Computed values

| compound | space group | system | method | result | experiment |
|---|---|---|---|---|---|
| ScInGaN₃ | P3m1 | -0.75% [0001] uniaxial strain | PBE0 | theoretical smallest direct gap 3.640 eV | - |
| AgIn₂PSe₂ | I4̄m2 | (001) plane strained biaxially by -0.5% | HSE06 | theoretical smallest direct gap 0.868 eV; energy relative to the unstrained cell 0.276 meV/atom; mean in-plane stress, positive in tension -0.320 GPa | - |
| ordered Mg₀.₂Zn₀.₈Se₀.₄Te₀.₆ | R3m | in the unit cell of MgCd₄Se₂Te₃ | MS2 | theoretical smallest direct gap 0.473 eV | - |
| MgZn₆Se₆Te | R3m | in the unit cell of MgCd₆Se₆Te | HSE06 | theoretical smallest direct gap 0.905 eV | - |
| Cu₂ZnSiS₂Te₂ | C2 | - | vdW-DF-C09 | theoretical smallest direct gap 0.790 eV | - |
| Ta₂O₅ | Pmmn | P = 5 GPa | PBE0 | theoretical smallest direct gap 4.951 eV | Ta2O5 (Amm2) at ambient pressure: band gap = 4.0 eV (powder, diffuse reflectance) |
| SrMo₂O₄ | I4₁/amd | - | HSE06 | theoretical smallest direct gap 2.427 eV; hole mass (harmonic mean over directions) 1.406 m_e; largest spin moment on one atom 1.838 μB | - |
| Mg₃Ga₂O₆ | R3m | -2.4% (0001) biaxial strain, out-of-plane dimension fixed | evGW0@r²SCAN | theoretical smallest direct gap 5.434 eV | - |